Compound	Symmetry	System	experiment	Theory	Remark	Result
bismuthinite (Bi2S3)	Pnma	-	-	HSE	the highest of several in any direction	Γ-point LO phonon wavenumber 315 cm^-1
γ-ClCu	-	-	bulk modulus = 38.1 GPa (powder, high-pressure neutron diffraction)	PBE0	-	compression modulus 47 GPa
Pb4FeSb6S14	P21/c	-	-	DFT-LDA	-	μ_spin(Fe) 0.00 μB
rock-salt NaBr	Fm-3m	-	volume = 26.65 Å³/atom (305 K, diffraction)	PBE0	-	mean atomic volume 27 Å³ per atom
klockmannite CuSe	-	-	volume = 19.31 Å³/atom (diffraction)	B3LYP	-	mean atomic volume 22 Å³ per atom
ZnTe	F-43m	-	shear modulus = 23.5 GPa, Young's modulus = 61.1 GPa, Poisson's ratio = 0.3 (isotropic average of measured elastic constants), C11 = 71.3 GPa (300 K), C12 = 40.9 GPa (cubic)	revTPSS	-	shear modulus of a randomly oriented polycrystal 23.1 GPa; Young's modulus (isotropic average) 59.4 GPa; Poisson's ratio (polycrystalline average) 0.288; stiffness matrix element C11 66.4 GPa; stiffness matrix element C12 36.7 GPa; stiffness matrix element C13 36.7 GPa
B4C	Cm	-	B4C (icosahedral, R-3m): band gap = 2.0 eV	r2SCAN0	-	calculated smallest direct gap 4.98 eV
wurtzite MgTe	-	-	volume = 33.00 Å³/atom (diffraction)	BLYP	-	mean atomic volume 36 Å³ per atom
B20 CrSi	-	-	a = 4.629 Å (B20 (FeSi type), X-ray diffraction)	LAK	-	lattice parameter along the a axis 4.670 Å
spinel N4Sn3	Fd-3m	geometry optimized with r2SCAN	band gap = 1.6 eV (γ, spinel, direct, approximate)	DD-RSH-CAM with spin-orbit coupling	-	calculated electronic band gap 1.7 eV
CaO	-	-	volume = 13.92 Å³/atom (298 K, diffraction)	PET-MAD (a learned potential that was trained on r2SCAN), at its own relaxed structure and not DFT's	-	mean atomic volume 14 Å³ per atom
I3PbTl	Cmcm	geometry optimized at the r²SCAN+rVV10 level	band gap = 2.23 eV (powder, 295 K, diffuse reflectance)	r2SCAN with spin-orbit coupling	-	calculated smallest direct gap 1.67 eV
tetragonal BaO4W	-	-	-	r2SCAN+D3	-	clamped-ion dielectric permittivity ε(∞) 3.30
hexagonal CrH	P63/mmc	-	a = 2.719, c = 4.433 Å (powder, 8 K, neutron diffraction)	SCAN	-	lattice parameter along the a axis 2.790 Å; cell length c 4.503 Å
CsInTe2	C2/c	geometry optimized at the r²SCAN+rVV10 level	-	PBE0	-	calculated smallest direct gap 2.98 eV
zinc-blende BeS	F-43m	on the r2SCAN structure	band gap = 5.5 eV	LC-ωPBE	-	calculated electronic band gap 8.9 eV